First-principles data

r2SCAN predicts that Li$_{4}$Au$_{2}$InSn (space group P4/mmm) has a net spin moment of 0.00 μB per atom.
r2SCAN+U gives CoO(OH) (space group Pnma) a ΔE$_{f}$ of -1.17 eV atom⁻¹.
Boltzmann equation in r2SCAN, with Rb's mass set to 23 predicts that cubic perovskite RbPaO$_{3}$ (temperature: 300, mass of: Rb, mass: 23.0) has an off-diagonal share of the phonon thermal conductivity at room temperature from r2SCAN Boltzmann transport with one atomic species assigned a different mass of 3.14 %, a r2SCAN BTE 4ph share of heat-carrying phonon scattering at room temperature with mass substitution on one element of 13.0 %, a κ-weighted median phonon MFP at room temperature with mass substitution on one element (Boltzmann transport, r2SCAN meta-GGA) of 26.3 nm, a lattice thermal conductivity along the a axis at room temperature from the Boltzmann transport equation in r2SCAN with the atomic mass of one element changed of 9.79 W m⁻¹ K⁻¹, a phonon thermal conductivity along the b axis at room temperature from r²SCAN Boltzmann transport calculations with the mass of one atomic species modified of 9.79 W m⁻¹ K⁻¹ and a κ$_{L}$ along c at room temperature (r2SCAN BTE, mass of one atomic species changed) of 9.79 W m⁻¹ K⁻¹.
r2SCAN gives hexagonal NiS (temperature: 300) a Γ$_{4ph}$/Γ$_{total}$ of heat-carrying phonons at room temperature (r2SCAN, BTE) of 7.0 %, a Λ at κ$_{cum}$/κ$_{L}$ = 0.5 (r2SCAN phonon BTE, 300 K) of 11.9 nm and a κ$_{L}$(isotopically pure)/κ$_{L}$(natural) − 1 (r2SCAN, 300 K) of 1.9 %.
r2SCAN gives CsVS$_{2}$ (space group I$\bar{4}$2d) an atomic volume of 29.7 A^3/atom.
r2SCAN gives the (110) surface plane of Cs$_{2}$SnO$_{3}$ (space group Cmcm) a surface energy γ of 0.33 J m⁻².
r2SCAN gives Mg$_{2}$Cu$_{3}$Al$_{8}$Ge$_{2}$ (space group I4/mmm) (spin-orbit: if heavy) an intrinsic (phonon-limited) resistivity along the easy transport direction at room temperature of 17.92 μΩ cm, a ρ$_{max}$/ρ$_{min}$ over crystal directions of 4.26, a r2SCAN Ziman electron-phonon resistivity at 77 K, SOC-corrected where applicable of 3.48 μΩ cm, a temperature coefficient of the phonon-limited resistivity at room temperature (r2SCAN, with any spin-orbit correction) of 0.375 % per K, an electron Drude lifetime τ$_{D}$ at room temperature from r2SCAN, with spin–orbit correction if any of 12.3 fs and a plasma frequency (r2SCAN, with any SOC correction) of 4.07 eV.
r2SCAN gives Zn$_{6}$ScHfN$_{6}$ (space group P$\bar{3}$m1) an atomic volume of 11.5 A^3/atom.
r2SCAN predicts that the (10$\bar{1}$0) surface plane of ZnSc$_{4}$N$_{3}$ (space group P6$_{3}$/mmc) has a surface energy γ of 1.31 J m⁻².
r2SCAN predicts that SiC (space group Pmn2$_{1}$) has a ΔE$_{f}$ of -0.26 eV atom⁻¹. In the lab, SiC (cubic, beta, F-43m) shows a formation enthalpy of -65.3 kJ/mol (298.15 K).
r2SCAN+U gives ordered Ba$_{0.5}$Sr$_{0.5}$MnO$_{3}$ (space group Fm$\bar{3}$m) a computed band-gap energy of 0.72 eV.
r2SCAN, with independent particles predicts that W$_{2}$FeB$_{2}$ (space group P4/mbm) has a film extinction coefficient at 193 nm of 2.33, a n (film, λ = 193 nm) of 2.05 and a film thickness required to reach an optical density of 3 at 193 nm of 45 nm.
HSE06 predicts that CsInSi$_{7}$Te$_{12}$ (space group P1) has a computed band-gap energy of 2.51 eV.
r2SCAN predicts that HfB (space group Cmcm) has a logarithmic average phonon frequency ω$_{log}$ in r2SCAN of 25.4 meV, a r2SCAN London penetration depth λ$_{L}$ in the clean limit of 45 nm, a ξ$_{clean}$ (r²SCAN) of 3082 nm and a λ⟨ω²⟩ (r2SCAN) of 511 meV².
r2SCAN+rVV10 gives Ba$_{7}$Sn$_{4}$Sb$_{3}$O$_{21}$ (space group R$\bar{3}$m) an optical transmission window width above the lowest-energy plasmon of 3.28 eV, a hyperbolic bandwidth of 0.00 eV, a chroma C* of 20, a lightness in CIE L*a*b* colour space of 18, a red–green coordinate a* of 14 and a CIELAB yellow-blue coordinate b* of -14.
Boltzmann equation in r2SCAN predicts that layered perovskite BaLa$_{2}$In$_{2}$O$_{7}$ has a relative coherence contribution to the lattice thermal conductivity at room temperature (BTE, r2SCAN) of 28.82 % and an average relative linewidth ⟨Γ/ω⟩ at room temperature from the r2SCAN phonon Boltzmann equation of 4.38 %.
r2SCAN gives Ru$_{2}$Si (space group I4/mmm) an atomic volume of 12.8 A^3/atom.
r2SCAN predicts that orthorhombic LaTiO3 (space group Pnma) has an atomic volume of 12.5 A^3/atom. Experimentally, LaTiO3 (Pnma) has a volume of 12.52 Å³/atom (diffraction).
r2SCAN gives FeCr$_{2}$Te$_{4}$ (space group C2/m) an incompressibility of 47 GPa.
HSE06 predicts that MgBeSe2 (space group I-42d) has a net spin moment of 0.00 μB per atom.
r2SCAN gives Al$_{2}$SiO$_{5}$ (space group I4$_{1}$/amd) a calculated density of 3.39 g/cm³, a formation energy with respect to competing phases of 16 meV atom⁻¹ and a cohesive energy (E$_{coh}$) of 6.44 eV atom⁻¹. When Al2SiO5 (α) is measured, the density is 3.61 g/cm³.
r2SCAN predicts that La$_{9}$BiP$_{6}$S$_{2}$ (space group P$\bar{3}$m1) has a ΔE$_{f}$ of -1.92 eV atom⁻¹.
r2SCAN gives Cs3Ge (space group I-43m) a net spin moment of 0.00 μB per atom.
r2SCAN predicts that Rh3Ga3Ge4 (space group Im-3m) has a calculated density of 8.21 g/cm³, a formation energy with respect to competing phases of -6 meV atom⁻¹, a cohesive energy (E$_{coh}$) of 4.47 eV atom⁻¹ and a density of states at the Fermi level of 0.24 per eV per atom.